First-principles data

Q: What does r²SCAN+D3(BJ) give for ordered W$_{0.75}$Mo$_{0.25}$Se$_{2}$ [P$\bar{6}$m2]?
A: The calculated band-gap energy is 1.03 eV.

Task: estimate the PBEsol result for Zr$_{2}$InGe [P4/mmm].
Answer: N(E) within ~0.2 eV of E$_{F}$ 0.411 states/eV per atom and average Fermi velocity 5.567 10⁵ m/s

Task: estimate the r²SCAN+rVV10 result for SnGeTe$_{3}$ [P$\bar{3}$1m].
Answer: calculated band-gap energy 0.00 eV

Q: What does PBEsol give for MgCd$_{2}$Zn$_{2}$O$_{5}$ [I$\bar{4}$m2] (+0.8% biaxial strain in the (001) plane)?
A: The volume is 13.5 Å^3/atom.

Task: estimate the PET-OMAD-S (machine-learned potential) result for TiNb$_{2}$AlC$_{2}$ [P6$_{3}$/mmc] (+3.38% shear strain between [1-100] and [0001]).
Answer: elastic strain energy 6.268 meV atom⁻¹ and shear stress τ 4.564 GPa

Task: estimate the HSE06 result for ZnPo [P63mc] (+1% biaxial strain in the (0001) plane).
Answer: calculated band-gap energy 0.43 eV

Q: What does r2SCAN give for Ti$_{3}$Sn [Pm$\bar{3}$m]?
A: The N(E) within ~0.2 eV of E$_{F}$ is 1.216 states/eV per atom.

Task: estimate the r2SCAN result for AgTiTe$_{2}$ [Cm].
Answer: ΔE$_{f}$ -0.49 eV per atom

Q: What does LDA give for SrO [Pm-3m] (at 10 GPa)?
A: The m$_{h}$* (harmonic average over directions) is 0.738 m_e.

Q: What does r2SCAN give for Al$_{3}$NbMo$_{4}$ [P4/mmm]?
A: The mass density is 7.356 g/cm³, the ⟨d$_{NN}$⟩ is 2.635 Å, the unit-cell parameter a is 4.681 Å, the length of lattice vector c is 5.745 Å and the average of the 8 shortest interatomic distances from the Al site is 2.719 Å.

Q: What does M08-SO give for Rb2AgRhF6 [Fm-3m]?
A: The calculated E$_{g}$^dir is 8.004 eV.

Q: What does r2SCAN give for LiNiO$_{6}$I [P312]?
A: The calculated band-gap energy is 1.51 eV.

Q: What does BLYP give for HfTiNi$_{2}$Cu$_{2}$In$_{2}$ [I$\bar{4}$] (remark: doubtful: it includes the strain energy of another functional's geometry)?
A: The ΔE$_{f}$ is -0.09 eV per atom.

Q: What does PBEsol give for TiVO$_{4}$ [Pmn2$_{1}$]?
A: The volume is 10.9 Å^3/atom.

Task: estimate the HSE06 result for AmP [R-3m] (remark: not the ground state).
Answer: magnetic moment per atom 0.00 μB/atom

Q: What does r2SCAN give for B2 PdAl [Pm$\bar{3}$m] (+1.6% biaxial strain in the (001) plane)?
A: The calculated band-gap energy is 0.00 eV.

Q: What does LDA give for AsIn$_{2}$AlO$_{6}$ [R3]?
A: The m$_{h}$* (harmonic average over directions) is 2.079 m_e.

Q: What does r2SCAN give for MoFe$_{2}$B$_{4}$ [Immm] (-2% biaxial strain in the (001) plane)?
A: The N(E) within ~0.2 eV of E$_{F}$ is 0.432 states/eV per atom, the DOS spin polarization near E$_{F}$ is -35.41 %, the largest local magnetic moment (spin contribution) is 1.325 μ_B, the elastic strain energy is 13.35 meV atom⁻¹ and the average of the two in-plane principal stresses (tension taken as positive) is -13.26 GPa.

Task: estimate the PBEsol result for CaZn2Bi2 [P-3m1].
Answer: volume 26.7 Å^3/atom

Q: What does r2SCAN give for ScHfSb [P4/nmm]?
A: The B$_{0}$ is 94 GPa.

Task: estimate the HSE12s result for RhAgIr$_{6}$ [P4/mmm] (remark: without LO-TO splitting).
Answer: ω$_{max}$(Γ) 231 cm⁻¹

Task: estimate the PBEsol+SOC result for CoCuAs [P4/nmm].
Answer: N(E) within ~0.2 eV of E$_{F}$ 0.776 states/eV per atom, largest local magnetic moment (spin contribution) 0.252 μ_B and maximum absolute site-resolved orbital moment m$_{orb}$ 0.008 μ_B

Task: estimate the PBEsol result for TiMnCo$_{6}$ [P4/mmm].
Answer: unit-cell parameter a 3.466 Å, length of lattice vector c 6.986 Å, mass density 9.029 g/cm³, ⟨d$_{NN}$⟩ 2.414 Å, minimum first-shell coordination distance d$_{min}$ of Co 2.402 Å and distance from cobalt to the furthest atom in its first coordination sphere 2.521 Å

Q: What does HSE06 give for V$_{2}$CS [P6$_{3}$/mmc]?
A: The volume is 11.1 Å^3/atom.

Task: estimate the EAM (force field) result for Zr$_{4}$PtCu [I422] (+2% biaxial strain in the (100) plane).
Answer: elastic strain energy 2.122 meV atom⁻¹ and average of the two in-plane principal stresses (tension taken as positive) 0.760 GPa

Q: What does r2SCAN give for Pb$_{2}$Cd$_{2}$SnS$_{5}$ [I4mm]?
A: The calculated band-gap energy is 0.34 eV.

Q: What does r2SCAN give for CaFe2O4-type NaTi$_{2}$O$_{4}$?
A: The volume is 10.5 Å^3/atom.
As measured, NaTi2O4 (Pnma) has a volume of 10.51 Å³/atom (diffraction).

Q: What does revTPSS give for MnNbCo4 [F-43m]?
A: The magnetic moment per atom is 1.38 μB/atom.

Q: What does revTPSS give for InAl$_{3}$As$_{3}$P [Amm2] (+4.5% shear strain between [100] and [001])?
A: The energy at which optical absorption first reaches 10 per micrometre is 2.506 eV, the reflectance R at λ = 589 nm is 33.37 %, the refractive index at a wavelength of 589 nm is 3.723, the absorption index k at 589 nm is 0.204, the refractive index at a wavelength of 193 nm is 1.239 and the absorption index k at 193 nm is 2.627.

Task: estimate the PBEsol result for WNb [Cmmm].
Answer: volume 16.4 Å^3/atom

Task: estimate the PBEsol result for NiGe$_{4}$ [P3$_{1}$21].
Answer: volume 16.4 Å^3/atom

Task: estimate the WC result for MgZn$_{2}$ [C2/c].
Answer: N(E) within ~0.2 eV of E$_{F}$ 0.237 states/eV per atom